Simulation summary

1. 3R-copper(I) gallium oxide, Mo substituting for Cu (Mo(Cu)), 25% Mo: r²SCAN net spin moment of the cell 4.984 μB
2. Al2GaSc3N6 (space group Cm): MACE-MPA-0 (machine-learned potential) volume 13 Å³/atom
3. ScAl4N5 (space group Cm), C substituting for N (site 4 of 5), 1 in 15: mTASK (remark: doubtful) calculated widest gap near the Fermi level 2.002 eV; vs lab value: Sc0.20Al0.80N (wurtzite, P63mc): band gap 5.4 eV (film, optical absorption)
4. TaCoBaO5(110) surface (space group C2/c), 10.6 Å film: MACE-MPA-0 (machine-learned potential) surface energy 0.7 J/m2
5. A15 V3Sn (space group Pm-3n), Mo substituting for V, 1 in 24: r²SCAN substitution energy -0.1 eV
6. CrHfAs2 (space group P-3m1): r²SCAN density of states within about 0.4 eV of the Fermi level 0.416 states/eV per atom, largest spin moment on one atom 3.167 μB
7. Mo3Nb2HfN6 (space group P312), Ta substituting for Nb (Ta(Nb)) (site 2 of 2), 1 in 6: HSE (remark: doubtful: it includes the strain energy of another functional's geometry) substitution energy 0.1 eV
8. 1T-tin(IV) selenide (space group P-3m1), Hf substituting for Sn (Hf(Sn)), 11.1% Hf: HSE06+D3 lattice constant a 3.807 Å, lattice constant c 6.368 Å, mean distance from the doped site to its 6 nearest neighbours 2.687 Å, change in volume per atom 0.108 %
9. Ga5PAs4(100) surface (space group Imm2), 6.0 Å film: GGA-PBEsol ionization energy 5.1 eV
10. Sr2GeO4 (space group I4/mmm), neutral Sr interstitial, 35-atom cell, from the pure elements: HSE (remark: doubtful) defect formation energy 6.1 eV
11. Mo4TiS8Se2, neutral vacancy on the S sublattice (V(S)) (site 2 of 8) in a sheet, 30-atom cell, from the pure elements: r²SCAN defect formation energy 2.8 eV
12. In2AgNi2(10-10) surface (space group P-3m1), 11.2 Å film: GGA-PBEsol work function 4.4 eV
13. mercury oxide (HgO) (space group P3_221), Co substituting for Hg (Co(Hg)), 8.33% Co: vdW-DF-C09 (remark: doubtful: the moment doesn't fit the electron count, so bands are partly filled on this k-mesh) net spin moment of the cell 3.484 μB, largest spin moment on one atom 2.598 μB
14. GaIn5P2Sb4 (space group P1), Cd substituting for In (Cd(In)) (site 3 of 5), 1 in 10: LDA (remark: doubtful: it includes the strain energy of another functional's geometry) substitution energy 0.6 eV
15. AlNi5 (space group Pmmn): MEAM (force field) (remark: doubtful: it relaxed to a cell whose proportions differ from the given one's by over 8%) bulk modulus 182 GPa
16. AlAgY (space group P-6m2): r2SCAN+SOC density of states within about 0.4 eV of the Fermi level 0.517 states/eV per atom